Calculated properties

Within r2SCAN meta-GGA, the trigonal Ba₃ZnTiWO₉(11-20) surface (P3m1) (against: InP) (remark: about 1.4 eV less on a face of like energy) is found to have an E_vac − E_VBM (semilocal DFT) of 6.30 eV and an EA (semi-local DFT) of 2.93 eV.
Within DFT (PBEsol), Sr2Cu6P5 (I4/mmm) is found to have a modulus of rigidity (G) of 58 GPa and a Young modulus of 146 GPa.
When CaAgP (P-62m) is measured, the volume is 19.93 Å³/atom (diffraction). CaAgP (P63/mmc) was studied in r2SCAN meta-GGA, where its V/N equals 20.8 Å³ per atom.
Within r2SCAN meta-GGA, LaAgSb2 (P4/nmm) is found to have a modulus of rigidity (G) of 32 GPa and a Young modulus of 83 GPa.
orthorhombic RbGdCdSe₃ (Cmcm) was studied in an estimate of Ce³⁺'s light (r2SCAN+U ΔSCF and a learned potential's force constants, scaled to measurement), where its estimated photon energy of 5d → 4f emission from trivalent cerium equals 2.61 eV.
Within r2SCAN meta-GGA, cubic AgCr₂Te₄ (Fd-3m) is found to have a modulus of rigidity (G) of 13 GPa and a Young modulus of 36 GPa.
Within r2SCAN, against HSE06's band edges, a Si-on-vanadium substitution in thortveitite-type zinc pyrovanadate is found to have a donor level below the CBM of 2.89 eV, a deepest defect level measured from the nearest band edge of 0.73 eV and an acceptor level above the VBM of 0.73 eV.
CuGa2AsTe2 (Cc) was studied in HSE06 hybrid DFT, where its calculated direct band gap equals 1.07 eV, its calculated energy gap including spin-orbit interaction equals 0.88 eV, its density equals 5.66 g/cc and its E_compound − E_competing phases equals 36 meV per atom.
Within HSE06 hybrid DFT, tetragonal AgHg₂InTe₄ (I-42m) is found to have a calculated direct band gap of 0.47 eV.
In the lab, BaZrO3 (Pm-3m) shows a volume of 14.73 Å³/atom (diffraction). cubic perovskite barium zirconate was studied in HSE06 hybrid DFT, where its V/N equals 14.7 Å³ per atom.
Ag2ZnSnS4 (I-42m) was studied in HSE06 hybrid DFT, where its calculated direct band gap equals 1.36 eV.
Within r2SCAN+rVV10, monoclinic ZnGaSnSb₃ (Cm) is found to have a B_0 of 52 GPa.
calcium ferrite-type CaAl₂O₄ (Pnma) was studied in HSE06 hybrid DFT, where its calculated energy gap equals 6.76 eV.
Within r2SCAN+rVV10, the tetragonal CuIn₃Sb₂Te₂(001) surface (P-4m2) is found to have a valence band maximum below the vacuum level of 5.41 eV.
A neutral O-site vacancy in monoclinic Bi₅TiNbWO₁₅ (Cc) was studied in r2SCAN meta-GGA, where its change in total supercell magnetisation on introducing a vacancy equals 0.00 μB.
The (211) surface of Sc3Tl (Pm-3m) was studied in r2SCAN meta-GGA, where its specific surface energy equals 1.35 J/m².
the orthorhombic RuGa₂(111) surface (Fddd) was studied in band alignment in G0W0 (on r2SCAN's bands), where its G0W0 ionization potential equals 4.57 eV and its G0W0 electron affinity equals 4.01 eV.
ScCuGe (P-62m) was studied in r2SCAN+rVV10, where its total magnetic moment per atom equals 0.00 μB per atom.
monoclinic Ca₂Ag₃Ga (Cm) was studied in r2SCAN meta-GGA (remark: 33% if the elements aren't told apart), where its Wulff area fraction of the main facet family equals 17 %.
ScSiO3 (P-31m) was studied in r2SCAN meta-GGA, where its density equals 3.10 g/cc, its E_compound − E_competing phases equals 165 meV per atom and its cohesive energy equals 6.60 eV per atom.
A neutral O vacancy in Mn2Ge3O8 (C2/m) was studied in r2SCAN meta-GGA, where its change in total supercell magnetisation on introducing a vacancy equals 0.00 μB.
Within r2SCAN+rVV10, K2Re3S6 (C2/c) is found to have a modulus of rigidity (G) of 25 GPa and a Young modulus of 62 GPa.
trigonal NaCu₄S₄ (P-3m1) was studied in r2SCAN meta-GGA, where its B_0 equals 66 GPa.
Within r2SCAN meta-GGA, orthorhombic MnFeCo₆ (Amm2) is found to have a B_0 of 191 GPa.